Crystal	Symmetry	Method	Bulk modulus [GPa]	observed
InCl	Cmcm	DFT (PBEsol)	22	-
half-Heusler BiCuMg	-	PET-OMAD-S (machine-learned potential)	59	-
otavite (CdCO3)	R-3c	DFT (PBEsol)	103	bulk modulus 97 GPa (calcite structure, powder, 300 K, high-pressure energy-dispersive XRD)
HgLuSn	F$\bar{4}$3m	DFT (PBEsol)	64	-